DFT results

## Na2MgH4 (I4/mmm)
AM05 results
remark: doubtful
hole mass (harmonic mean over directions): 0.982 m_e

## CoCu4In3 (P3m1)
MACE-MPA-0 (machine-learned potential) results
elastic constant C11: 71.00 GPa
elastic constant C12: 68.70 GPa
elastic constant C13: 71.74 GPa
elastic constant C33: 105.8 GPa
elastic constant C44: -38.92 GPa

## ordered GaSb0.25As0.75 (Cm), ε_[001] = +3%, uniaxial
DFT-r2SCAN results
volume: 24.7 Å³ per atom

## Fe2Mn3Pt (P-3m1)
DFT-PBEsol results
density of states within about 0.2 eV of the Fermi level: 0.827 states/eV per atom
spin polarisation near the Fermi level: 71.90 %
largest spin moment on one atom: 2.593 μB

## In2Al5As6P (R3m)
DFT-HSE06 results
theoretical band gap: 1.70 eV

## CuInSbSe4 (Imma)
DFT-HSE06 results
density of states within about 0.4 eV of the Fermi level: 0.242 states/eV per atom

## V4N3 (R-3m)
DFT-r2SCAN results
formation energy: -1.12 eV per atom

## InCuS (R-3m)
DFT-PBEsol results
remark: doubtful: the k-mesh, or the interpolation on it, may be too coarse
density of states within about 0.4 eV of the Fermi level: 0.349 states/eV per atom

## AgZnBi (C2/m), +2.4% biaxial strain in the (010) plane
HISS results
theoretical band gap: 0.00 eV

## CsBi4Te6 (C2/m), (100)-plane biaxial strain: -1%
DFT-HSE06 results
theoretical smallest direct gap: 0.789 eV
hole mass (harmonic mean over directions): 0.152 m_e
energy relative to the unstrained cell: 1.503 meV/atom
mean in-plane stress, positive in tension: -0.661 GPa
lab value: unstrained CsBi4Te6 (C2/m): band gap = 0.1 eV (powder, 295 K, infrared diffuse reflectance)

## TiSOCl6 (P-1), 3 GPa
rev-vdW-DF2 results
hole mass (harmonic mean over directions): 2.372 m_e

## LaNiO6Cl (P312)
HISS results
remark: not the ground state; doubtful
hole mass (harmonic mean over directions): 5.127 m_e

## Ca4N2Se (Cmcm), 20 GPa
DFT-HSE06 results
volume: 16.3 Å³ per atom

## Zn3BeN2O (P4/mmm)
TM results
remark: doubtful: the cell isn't fully relaxed
density of states within about 0.2 eV of the Fermi level: 0.066 states/eV per atom

## AgInZnSiTe4 (I-4)
DFT-HSE06 results
volume: 33.4 Å³ per atom

## Sn2Pb6Se6TeS (Imm2)
DFT-PBEsol results
formation energy: -0.47 eV per atom